Computed values

According to DFT (r2SCAN), LaPtSb (space group P-6m2, #187) has a bulk modulus of 96 GPa.
At the PET-OMAD-S (machine-learned potential) level, Co2ZrSi2 (space group I4/mmm) (-1.5% biaxial strain in the (001) plane) shows a volume of 12.9 Å³ per atom.
According to rev-vdW-DF2, Ge4SSe3 (space group Pm) (-1.5% uniaxial strain along [010]) has a lattice constant a of 4.435 Å, a lattice constant b of 3.782 Å, a lattice constant c of 10.87 Å, a density of 5.098 g/cm³, a mean distance to the nearest neighbour of 2.537 Å and a shortest distance from Ge to its first shell of neighbours of 2.444 Å.
According to MACE-MPA-0 (machine-learned potential), Pd2Zn (space group Cmcm, #63) (under an applied pressure of 8 GPa) has a volume of 14.2 Å³ per atom.
At the SevenNet-0 (machine-learned potential) level, CuCrTe2 (space group P-4m2, #115) shows a shear modulus (Hill average) of 11.09 GPa, a Young's modulus (Hill average) of 30.80 GPa, an elastic constant C11 of 62.00 GPa, an elastic constant C12 of 31.15 GPa, an elastic constant C13 of 42.30 GPa and an elastic constant C33 of 60.53 GPa.
According to DFT (PBE), MgZnO2 (space group Pm, #6) ((010)-plane biaxial strain: -2%) has a volume of 12.0 Å³ per atom.
According to PBE+U, Ca7MnPt2O12 (space group R32, #155) has a net magnetic moment of 0.23 μB per atom.
According to DFT (PBEsol), CaZn4Cu (space group Cmmm) (-0.75% biaxial strain in the (001) plane) has a lattice constant a of 5.228 Å, a lattice constant b of 8.908 Å, a lattice constant c of 4.154 Å, a density of 6.268 g/cm³, a mean distance to the nearest neighbour of 2.613 Å and a shortest distance from Ca to its first shell of neighbours of 2.972 Å.
According to PET-MAD-S 1.6+D3(BJ) (machine-learned potential), Rb2TaNbS6 (space group Fm-3m, #225) has a volume of 22.9 Å³ per atom.
At the PBE+D4 level, AlInGa4P4As2 (space group Cm, #8) ((100)-plane biaxial strain: -1%) shows a hole mass (harmonic mean over directions) of 0.204 m_e.
According to PW91, MoSTe (space group P-3m1, #164) ((0001)-plane biaxial strain: +1.5%) has a theoretical band gap of 0.00 eV.
According to mBJ, Zn2SiGeN4 (space group Pc, #7) (+2% equibiaxial strain in (001), other strain components zero) has a hole mass (harmonic mean over directions) of 1.270 m_e.
According to DFT (PBEsol), PdNiIn3 (space group P3m1) (-1.5% uniaxial strain along [0001]) has a theoretical band gap of 0.00 eV.
According to DFT (r2SCAN), CaCu5 (space group P6/mmm, #191) (keeping the CaZn5 lattice) has a theoretical band gap of 0.00 eV.
According to DFT (PBE), Ge9Si (space group R3m, #160) ((10-10)-plane biaxial strain: +3%) has an energy relative to the unstrained cell of 16.49 meV/atom and a mean in-plane stress, positive in tension of 3.696 GPa.
According to PBEsol+SOC, IrSn2 (space group Fm-3m, #225) has a density of states within about 0.2 eV of the Fermi level of 0.457 states/eV per atom and a mean Fermi velocity of 6.708 10⁵ m/s.
According to PW91, a sheet of HfMoTe4 (+0.8% biaxial strain in its plane) (remark: doubtful: the cells may differ in a second way, such as a distortion that only some of them made, so their differences needn't come from the stated change) has a work function of 5.20 eV.
Measurements on Cu (Fm-3m) find a shear modulus of 45.5 GPa (polycrystal, 293 K), a Young's modulus of 123 GPa (fcc), a Poisson's ratio of 0.355 (polycrystal, 99.9% pure) and a longitudinal speed of sound of 4.66 km/s (sheet, grade M-1, acoustic wave velocities). According to DFT (PBEsol), copper (space group Fm-3m, #225) has a density of states within about 0.2 eV of the Fermi level of 0.299 states/eV per atom, a mean Fermi velocity of 10.94 10⁵ m/s, a shear modulus (Hill average) of 58.82 GPa, a Young's modulus (Hill average) of 157.8 GPa, a Poisson's ratio (Hill average) of 0.341 and a longitudinal speed of sound in a polycrystal of 5.146 km/s.
According to GLLB-SC, HfSnO4 (space group Cmmm) (+1% uniaxial strain along [100]) has a theoretical band gap of 4.48 eV.
Experiment gives Si (Fd-3m) a volume of 20.02 Å³/atom (diffraction). At the DFT (r2SCAN) level, 4H-silicon shows a volume of 20.1 Å³ per atom.
At the DFT (PBE) level, SnSi7 (space group Pm, #6) ((001)-plane biaxial strain: -0.5%) shows a lattice constant a of 7.898 Å, a lattice constant b of 3.943 Å, a lattice constant c of 11.93 Å, a density of 2.985 g/cm³, a mean distance to the nearest neighbour of 2.389 Å and a shortest distance from Sn to its first shell of neighbours of 2.542 Å.
At the MACE-MPA-0+D3(BJ) (machine-learned potential) level, MoSSe (space group P-6m2, #187) (+2% equibiaxial strain in (0001), other strain components zero) shows an energy relative to the unstrained cell of 12.85 meV/atom and a mean in-plane stress, positive in tension of 5.101 GPa.
According to PW91, VCr3B3C (space group Amm2, #38) ((001)-plane biaxial strain: -1.6%) has a density of states within about 0.2 eV of the Fermi level of 0.641 states/eV per atom.
According to DFT (PBEsol), SnSi3 (space group R3m) (on the lattice of GeSi3) has a mean distance to the nearest neighbour of 2.317 Å and a mean distance from the Sn site to its 4 nearest neighbours of 2.450 Å.